First-principles data

Task: estimate the PBE result for Li2NbSbO6 (R3).
Answer: average volume per atom 12 Å^3/atom

Task: estimate the SevenNet-l3i5 (machine-learned potential) result for ordered Ta0.5Nb0.5W2.5Mo0.5 (R3m) (biaxially strained by -1.6% in the (0001) plane).
Answer: average volume per atom 16 Å^3/atom

Q: What does PBEsol give for InGaAl4N6 (P3m1) (pressurized to 5 GPa)?
A: The average volume per atom is 11 Å^3/atom.

Task: estimate the PBEsol result for Sr2ZrRuO6 (I4/m) (biaxially strained by +2.4% in the (001) plane).
Answer: average volume per atom 13 Å^3/atom

Task: estimate the SevenNet-l3i5 (machine-learned potential) result for ordered PbS0.5Se0.5 (R-3m) (starting from the monoclinic Cm structure).
Answer: average volume per atom 29 Å^3/atom

Experimentally, unstrained YGa2 (P6/mmm) has a volume of 21.05 Å³/atom (diffraction).
Task: estimate the LDA result for YGa2 (P6/mmm) (+3% uniaxial strain along [0001]).
Answer: average volume per atom 20 Å^3/atom

Q: What does PBE+D3 give for Hg2H (P-3m1)?
A: The average volume per atom is 18 Å^3/atom.

Task: estimate the CHGNet 0.3.0 (machine-learned potential) result for Y2Mn2O3S3 (P-4m2).
Answer: average volume per atom 17 Å^3/atom